compound & space group & system & functional & remark & atomic volume [A^3/atom] & expt. \\
\hline
In$_{6}$N$_{4}$PAs & P3m1 & P = 2 GPa & r2SCAN & - & 18.6 & - \\
NiPt$_{2}$Fe$_{3}$ & C2/m & P = 9 GPa & PBEsol & - & 12.2 & - \\
LiBSe2 & I-42d & - & vdW-DF-C09 & - & 17.9 & - \\
As$_{2}$S$_{2}$Se & R3m & (0001)-plane biaxial strain: -0.5% & HSE06+D3 & - & 20.9 & - \\
HfPbSe$_{3}$ & Amm2 & - & PBEsol & - & 28.2 & - \\
ordered PbSe$_{0.5}$S$_{1.5}$ & Pmc2$_{1}$ & - & PET-MAD-S 1.6 (machine-learned potential) & - & 24.8 & - \\
Al$_{3}$CuAs$_{2}$Te$_{2}$ & P$\bar{4}$m2 & - & r2SCAN & - & 25.0 & - \\
TiLa$_{4}$PS$_{2}$ & P2/m & - & r2SCAN & - & 28.0 & - \\
Cu$_{3}$AsS$_{4}$ & P$\bar{4}$3m & (001)-plane biaxial strain: -1.6% & MACE-MPA-0 (machine-learned potential) & - & 18.5 & unstrained Cu3AsS4 (Pmn21): volume = 18.27 Å³/atom (diffraction) \\
ordered CdS$_{0.8}$Se$_{0.2}$ & R3m & (0001)-plane biaxial strain: +0.5% & Stillinger-Weber (force field) & - & 25.6 & - \\
Ga$_{2}$Al$_{5}$P$_{4}$Bi$_{3}$ & R3m & - & PBEsol & - & 24.8 & - \\
Cu$_{3}$K$_{2}$CsC$_{6}$ & C2/m & - & HSE06 & - & 25.3 & - \\
Pd$_{2}$Mo & Cmcm & - & EAM (force field) & - & 15.9 & - \\
CoMgGe & P4/nmm & - & HSE06 & - & 15.2 & - \\
ordered Ta$_{1.5}$Nb$_{0.5}$WAg & Pmm2 & - & MACE-MPA-0 (machine-learned potential) & doubtful: it relaxed to a cell whose proportions differ from the given one's by over 8% & 18.0 & - \\
ZnAg$_{2}$SiS$_{4}$ & I$\bar{4}$ & (001)-plane biaxial strain: -1.5% & PBEsol & - & 20.0 & - \\
molybdic oxide & Cmcm & uniaxial strain ∥ [010]: +0.5% & BEEF-vdW & doubtful: it relaxed to a cell whose proportions differ from the given one's by over 8% & 14.2 & unstrained MoO3 (Pnma): volume = 12.69 Å³/atom (diffraction) \\
SnCd$_{3}$O & Pm$\bar{3}$m & - & optB88-vdW & - & 20.9 & - \\
La4HF3Cl8 & Imm2 & at 1 GPa & MACE-MPA-0+D3(BJ) (machine-learned potential) & - & 22.8 & - \\
BiZn$_{2}$I & P4/mmm & - & PET-OMat-S (machine-learned potential) & - & 27.1 & - \\
CaSnO3 & R-3 & - & r2SCAN & - & 13.5 & volume = 13.29 Å³/atom (diffraction) \\
Ga$_{4}$Sc$_{2}$Hf & Immm & - & PBEsol & - & 17.8 & - \\
Al$_{2}$Cr$_{3}$MoC$_{2}$ & P3m1 & (10$\bar{1}$0)-plane biaxial strain: +1% & HSE06 & - & 11.4 & - \\
C$_{6}$H$_{11}$NO$_{2}$ & P$\bar{1}$ & uniaxial strain ∥ [010]: +0.5% & r2SCAN+D3(BJ) & - & 7.6 & unstrained C6H11NO2 (P-1): volume = 8.07 Å³/atom (293 K, diffraction) \\